First-principles data

compound & space group & case & method & remark & maximum zone-center phonon frequency (no LO-TO splitting) [cm⁻¹] & experimental value \\
\hline
NiPtFe2 & No. 47 & - & SevenNet-l3i5 (machine-learned potential) & doubtful: it relaxed to a cell whose proportions differ from the given one's by over 8%; without LO-TO splitting & 281 & - \\
MoWO6 & No. 123 & - & CHGNet 0.3.0 (machine-learned potential) & without LO-TO splitting & 1031 & - \\
V2SiGe & No. 47 & - & PET-OMAD-S (machine-learned potential) & without LO-TO splitting & 391 & - \\
PtSnS4 & No. 10 & -2.25% biaxial strain in the (001) plane & MACE-MPA-0+D3(BJ) (machine-learned potential) & without LO-TO splitting & 332 & - \\
Bi2Te2S & - & 2D slab & RPBE+D3 & without LO-TO splitting & 215 & - \\
Hf3VCN3 & Amm2 & - & MACE-MPA-0 (machine-learned potential) & without LO-TO splitting & 575 & - \\
gallium nitride & - & 2D slab & DFT (PBE) & without LO-TO splitting & 698 & - \\
WMo & Cmmm & +3% biaxial strain in the (010) plane & CHGNet 0.3.0 (machine-learned potential) & without LO-TO splitting & 128 & - \\
Sn2NiAu & No. 162 & - & DFT (PBE) & without LO-TO splitting & 225 & - \\
MoWSe4 & - & 2D slab, +1% biaxial strain in its plane & DFT (PBE) & without LO-TO splitting & 329 & - \\
Pt3RhO8 & No. 10 & - & MACE-MPA-0 (machine-learned potential) & without LO-TO splitting & 612 & - \\
Si2GeN4 & No. 11 & -2% uniaxial strain along [010] & PET-OMAD-S+D3(BJ) (machine-learned potential) & without LO-TO splitting & 1033 & - \\
ZrHfSe4 & No. 119 & +3% uniaxial strain along [001] & PET-OMat-S+D3(BJ) (machine-learned potential) & without LO-TO splitting & 209 & - \\
Pt2AlCuF12 & No. 2 & - & PET-MAD-S 1.6 (machine-learned potential) & without LO-TO splitting & 619 & - \\
NaCl-type sodium bromide & - & +1.5% biaxial strain in the (001) plane & PW91 & without LO-TO splitting & 136 & NaBr (Fm-3m): highest zone-centre phonon = 135 cm⁻¹ (film, far-infrared transmission) \\
NbTa2TiO8 & No. 65 & - & PET-OMat-S (machine-learned potential) & without LO-TO splitting & 642 & - \\
Al4Se3S & No. 156 & - & PBE+D3(BJ) & without LO-TO splitting & 471 & - \\
hafnium silicate & No. 119 & - & SevenNet-l3i5 (machine-learned potential) & without LO-TO splitting & 776 & HfSiO4 (I41/amd): highest zone-centre phonon = 1018 cm⁻¹ (Raman spectroscopy) \\
LiBeAs & P4/nmm & -1% uniaxial strain along [100] & DFT (LDA) & without LO-TO splitting & 576 & - \\
La2MgP2Te & No. 187 & - & PET-OMat-S (machine-learned potential) & without LO-TO splitting & 486 & - \\
TaSi & No. 225 & - & MS2 & without LO-TO splitting & 371 & - \\
VAlCr2Se6 & No. 146 & - & MACE-MPA-0 (machine-learned potential) & without LO-TO splitting & 272 & - \\
IrRu & No. 123 & +0.75% biaxial strain in the (001) plane & MACE-MPA-0 (machine-learned potential) & without LO-TO splitting & 133 & - \\
TiHfBiLiO6 & No. 216 & - & DFT (PBEsol) & without LO-TO splitting & 897 & - \\